Calculated properties

Q: What does DFT (r2SCAN) give for a neutral vacancy on the iron sublattice in LaTi2FeO6 [No. 146] (calculated in a cell of 40 atoms)?
A: The mean outward shift of the defect site's first shell of neighbours is 0.169 Å and the largest shift of a host atom is 0.232 Å.

Task: estimate the DFT (r2SCAN) result for substitutional fluorine on the oxygen site in Cs4RhO4 [No. 87] (on 1 of 16 sublattice sites) (remark: not the ground state).
Answer: substitution energy -2.2 eV

Q: What does r²SCAN+SOC give for a neutral vacancy on the hafnium sublattice in HfPd5Cu2 [No. 12] (calculated in a cell of 32 atoms)?
A: The density of states within about 0.4 eV of the Fermi level is 0.650 states/eV per atom.

Q: What does DFT-PBEsol give for the (110) surface of Heusler ScCu2Ga [Fm-3m] (10.8 Å film)?
A: The density of states within about 0.2 eV of the Fermi level is 0.501 states/eV per atom.

Q: What does hybrid DFT (HSE06) give for Ga substituting for Si (site 2 of 5) in GeSi5 [P-6m2] (1 in 40)?
A: The theoretical gap between filled and empty levels is 0.000 eV.

Q: What does PET-OMat-S (machine-learned potential) give for Ni6Ag2CoCu3Sn4 [No. 8]?
A: The transverse speed of sound in a polycrystal is 2.014 km/s and the elastic Debye temperature is 278.9 K.

Q: What does DFT-PBEsol give for TaPtSi [No. 11]?
A: The elastic Debye temperature is 334.1 K.
In experiments on TaPtSi (Pnma), the Debye temperature is 318 K (polycrystal, calorimetric, low-temperature specific heat).

Task: estimate the TASK result for a 2D slab of HfSeH2 [No. 166] (3 monolayers).
Answer: ionization potential 5.9 eV

Task: estimate the rev-vdW-DF2 result for ZrTe2S [No. 11].
Answer: density of states within about 0.4 eV of the Fermi level 0.241 states/eV per atom and energy of mixing from ZrS3 and ZrTe3 in the P21/m structure 23.30 meV/atom

Q: What does DFT (r2SCAN) give for the (010) surface of Tl4SSe [C2/m] (6.5 Å film)?
A: The mean distance to the nearest neighbour is 2.867 Å, the distance between the film's outermost nuclei is 4.266 Å and the shortest distance between two atoms is 2.784 Å.

Task: estimate the DFT (r2SCAN) result for the (100) surface plane of Co2PtNi8 [No. 12] (12.3 Å thin film).
Answer: surface energy 2.7 J/m²

Task: estimate the hybrid DFT (HSE06) result for Hg2V2O7 [C2/m].
Answer: median energy of the optical transitions 6.870 eV

Q: What does hybrid DFT (HSE06) give for AlNbO4 (aluminum niobate) [No. 109]?
A: The theoretical widest gap near the Fermi level is 3.751 eV and the theoretical gap between filled and empty levels is 3.751 eV.

Q: What does DFT-PBEsol give for a neutral vacancy on the scandium sublattice in Sc2Fe3Ir [No. 166] (24-atom host supercell, chemical potentials taken from the elemental phases)?
A: The defect formation energy is 3.7 eV.

Task: estimate the DFT-PBEsol result for the (100) surface plane of PdTl2Br2Cl4 [No. 139] (6.9 Å thin film).
Answer: theoretical band gap 0.9 eV

Q: What does DFT (r2SCAN) give for Al3GaSi2O10 [No. 8]?
A: The mean electron mass is 0.47 electron masses.